Calculated properties

[DFT-PBE] CdZnAl4O8 (F-43m), In substituting for Cd, 1 in 4: computed max. energy gap near EF = 2.911 eV, computed gap between the highest occupied and lowest unoccupied levels = 0.000 eV
[PBE0] zinc-blende MgSe, iodine incorporated on the selenium sublattice, 12.5% I-doped (remark: doubtful: the moment doesn't fit the electron count, so bands are partly filled on this k-mesh): computed max. energy gap near EF = 2.074 eV, computed gap between the highest occupied and lowest unoccupied levels = 0.000 eV, net μ_spin per cell = 0.750 Bohr magnetons, largest on-site spin moment = 0.019 Bohr magnetons; vs measured: undoped MgSe (zinc blende, F-43m): band gap 4.05 eV (300 K)
[HSE06@PBE] ordered Cd0.5Zn0.5S (P-4m2, tetragonal), neutral cadmium-on-sulfur antisite defect, 32-atom supercell: computed max. energy gap near EF = 1.627 eV, computed gap between the highest occupied and lowest unoccupied levels = 1.058 eV
[DFT-PBE] Li4ZrO4 (Cmcm), N substituting for O (site 1 of 2), 6.25% N: computed max. energy gap near EF = 3.050 eV, computed gap between the highest occupied and lowest unoccupied levels = 0.896 eV
[HSE03] Cd2GaTaP4 (Pmm2, orthorhombic), germanium incorporated on the gallium sublattice, substitution level 1/4 (remark: doubtful: the moment doesn't fit the electron count, so bands are partly filled on this k-mesh): computed max. energy gap near EF = 0.236 eV, computed gap between the highest occupied and lowest unoccupied levels = 0.000 eV, net μ_spin per cell = 0.750 Bohr magnetons, largest on-site spin moment = 0.139 Bohr magnetons
[BLYP] AgLiTa2O6 (R3, rhombohedral), lead incorporated on the lithium sublattice, substitution level 1/4: computed max. energy gap near EF = 2.098 eV, computed gap between the highest occupied and lowest unoccupied levels = 0.000 eV
[PBE0@PBE] KIF4 (Fmmm, orthorhombic), tellurium incorporated on the iodine sublattice, substitution level 1/4: computed max. energy gap near EF = 3.178 eV, computed gap between the highest occupied and lowest unoccupied levels = 3.178 eV, net μ_spin per cell = 1 Bohr magnetons, largest on-site spin moment = 0.385 Bohr magnetons
[DFT-PBEsol] Si2C3 (R-3m), B substituting for C (next to 4 Si), 5.56% B: computed max. energy gap near EF = 0.597 eV, computed gap between the highest occupied and lowest unoccupied levels = 0.000 eV
[rSCAN] zinc-blende GaSb, cadmium incorporated on the gallium sublattice, 6.25% Cd-doped: computed max. energy gap near EF = 0.307 eV, computed gap between the highest occupied and lowest unoccupied levels = 0.000 eV; vs measured: undoped GaSb (ZnS type, F-43m): band gap 0.7 eV (298 K)
[DFT-PBEsol] LaN3O6 (R3m, rhombohedral), carbon incorporated on the nitrogen sublattice, 16.7% C-doped: computed max. energy gap near EF = 1.017 eV, computed gap between the highest occupied and lowest unoccupied levels = 1.017 eV
[PW91] MgPbO3 (R3c, rhombohedral), silver incorporated on the magnesium sublattice, 25% Ag-doped: computed max. energy gap near EF = 0.755 eV, computed gap between the highest occupied and lowest unoccupied levels = 0.000 eV
[DFT (r2SCAN)] ordered In0.25Al0.75N (P3m1, trigonal): computed max. energy gap near EF = 1.844 eV, computed gap between the highest occupied and lowest unoccupied levels = 1.844 eV
[HSE06@PBE] Li2ZrTeO6 (R3, rhombohedral): computed max. energy gap near EF = 4.960 eV, computed gap between the highest occupied and lowest unoccupied levels = 4.960 eV; vs measured: band gap 4.06 eV
[HSEsol] Zr3N4 (I41/amd), neutral Zr vacancy (4-fold site), 28-atom cell: computed max. energy gap near EF = 0.403 eV, computed gap between the highest occupied and lowest unoccupied levels = 0.000 eV, net μ_spin per cell = 3.999 Bohr magnetons, largest on-site spin moment = 0.499 Bohr magnetons; vs measured: undoped Zr3N4 (cubic (c-Zr3N4), I-43d): band gap 1.6 eV
[PBE0] ordered Ge0.25Si0.75C (P3m1, trigonal): computed max. energy gap near EF = 3.648 eV, computed gap between the highest occupied and lowest unoccupied levels = 3.648 eV
[DFT-PBEsol] CdTe (P3m1, trigonal), neutral tellurium vacancy, 36-atom supercell: computed max. energy gap near EF = 0.964 eV, computed gap between the highest occupied and lowest unoccupied levels = 0.964 eV; vs measured: undoped CdTe (F-43m): band gap 1.45 eV (bulk)